How well do first-principles methods describe C4H18Ca2Cl4O8 (P21/c)?

Volume
- lab: 10.97 Å³/atom (293 K, diffraction)
- calculated, r²SCAN+rVV10: 10.47 Å³/atom